GeSi2N4 (Pm), neutral Si-on-Ge antisite (site 2 of 2), 28-atom cell; GFN1-xTB (tight binding); computed widest gap near the Fermi level: 3.790 eV; computed gap between filled and empty levels: 3.790 eV
orthorhombic CsYHgSe3 (Cmcm, #63), (110) facet, 8.1 Å thick film; DFT (PBEsol); surface energy: 0.35 J/m2
monoclinic PdCu5 (C2/m, #12); DFT (PBEsol); density of states within about 0.2 eV of the Fermi level: 0.310 states/eV per atom
tetragonal YSc2In2N5 (I4mm, #107), (110) facet, 7.0 Å thick film; revTPSS; computed smallest direct gap: 0.446 eV
YbTe, (001) film, about 12 Å thick, with Pb for the outermost Yb; DFT (PBEsol) (remark: 4f levels left out); computed smallest direct gap: 0.904 eV
NiAs-type SnCu, (10-10) facet, 14.3 Å thick film; DFT (PBEsol); density of states within about 0.2 eV of the Fermi level: 0.436 states/eV per atom
ordered GaTe0.5Se0.25S0.25, sheet; hybrid DFT (HSE06) (remark: doubtful); electron affinity: 3.47 eV
cubic ordered LiBr0.25Cl0.75 (Pm-3m, #221); DFT (r2SCAN); electron effective mass: 0.44 m_e
stishovite (SiO2) (P42/mnm, #136), (101) facet, 6.8 Å thick film; DFT (PBEsol); surface energy: 2.11 J/m2 [expt.: SiO2 (phase not stated): mean surface energy 0.287 J/m²]
baddeleyite-type TaNO, (001) facet, 10.3 Å thick film; DFT (PBEsol); ionization potential: 6.98 eV
monoclinic ordered WS1.5Se0.5 (P2/m, #10), sheet, 1-layer slab; DFT-LDA (remark: doubtful); electron affinity: 4.16 eV
Ir4SiGe3 (R3), Al substituting for Si, 1 in 4; DFT (PBEsol); lattice constant a: 6.858 Å; lattice constant c: 8.326 Å; mean distance from the doped site to its 13 nearest neighbours: 2.792 Å; change in volume per atom: 0.288 %
rock-salt NbC (Fm-3m, #225), (001) facet, 13.5 Å thick film; DFT (PBEsol) (remark: doubtful: it includes the strain energy of another functional's geometry); surface energy: 1.58 J/m2 [expt.: NbC (Fm-3m): mean surface energy 2.35 J/m²]
SnSi3 (Pmn21), neutral Sn vacancy, 32-atom cell; PBEsol0 (remark: doubtful); net spin moment of the cell: 0.250 μB; largest spin moment on one atom: 0.196 μB
hexagonal PbTi3 (P63/mmc, #194), (0001) facet, 7.0 Å thick film; DFT-LDA; work function: 4.44 eV
orthorhombic ordered Ge0.5Si0.5O2 (C2221, #20), (110) facet, 5.0 Å thick film; DFT (PBEsol); ionization potential: 8.46 eV
cristobalite-like GeSe2 (I-42d); DFT (PBEsol); lattice constant a: 5.761 Å; lattice constant c: 9.642 Å; density: 4.785 g/cm³; mean distance to the nearest neighbour: 2.378 Å; shortest distance between two atoms: 2.378 Å [expt.: a = 5.731, c = 9.691 Å (powder X-ray diffraction); GeSe2 (orthorhombic): density 4.345 g/cm³]
orthorhombic SrTaNO2 (Pmc21, #26), (010) facet, 23.0 Å thick film; DFT (PBEsol); surface energy: 1.84 J/m2
rhombohedral Sn2CGe (R3m, #160), (11-20) facet, 7.8 Å thick film; DFT (PBEsol); electron affinity: 4.13 eV
zinc-blende CuCl, (110) facet, 5.6 Å thick film; DFT (PBE); electron affinity: 3.79 eV
PbAs2O6 (P-31m); DFT (PBE); elastic constant C44: 42.93 GPa; Poisson's ratio (Hill average): 0.292; longitudinal speed of sound in a polycrystal: 5.435 km/s; transverse speed of sound in a polycrystal: 2.943 km/s; elastic Debye temperature: 409.4 K
tetragonal WSi2, (110) facet, 11.4 Å thick film; DFT (PBEsol); mean distance to the nearest neighbour: 2.536 Å; distance between the film's outermost nuclei: 9.143 Å; shortest distance between two atoms: 2.495 Å
Sc4InN5 (C2/m); MACE-MPA-0 (machine-learned potential); formation energy: -1.51 eV/atom
Li (Im-3m); DFT (r2SCAN); volume: 21.0 Å³/atom [expt.: volume 21.61 Å³/atom (293 K, diffraction)]
Nb2CSn MAX phase (P63/mmc), neutral C interstitial, 32-atom cell; DFT (PBE); density of states within about 0.4 eV of the Fermi level: 0.506 states/eV per atom
In2GaAl3P2N4 (P1); DFT (PBE); hole mass (harmonic mean over directions): 0.686 m_e; energy of mixing from In2GaAl3N6 and In2GaAl3P6 in the P31m structure: 90.55 meV/atom
MnFeO3 (R3c); DFT (r2SCAN) (remark: not the ground state); lattice constant a: 5.048 Å; lattice constant c: 13.66 Å; density: 5.248 g/cm³; mean distance to the nearest neighbour: 1.969 Å; mean distance from Fe to its 6 nearest neighbours: 2.066 Å [expt.: MnFeO3 (bixbyite, Ia-3): density 4.945 g/cm³]
monoclinic YSc2N3 (C2/m, #12); PET-OMat-S (machine-learned potential); volume: 12.6 Å³/atom
trigonal InGaBP3 (P3m1, #156), neutral missing Ga atom, 24-atom simulation cell, with respect to the elemental phases; MACE-MPA-0 (machine-learned potential); formation energy: 2.22 eV
tetragonal BiOI (P4/nmm, #129), sheet, 2-layer; rev-vdW-DF2; electron affinity: 4.96 eV
Ba2Pb2Zr3NbO12 (I4mm); RPBE (remark: doubtful: it includes the strain energy of another functional's geometry); formation energy: -2.64 eV/atom
tetragonal SnS2 (I41/amd, #141), Se at the S position, sublattice concentration 1/16; DFT (r2SCAN); computed widest gap near the Fermi level: 1.381 eV; computed gap between filled and empty levels: 1.381 eV [expt.: undoped SnS2 (2H, P-3m1): band gap 2.2 eV (indirect)]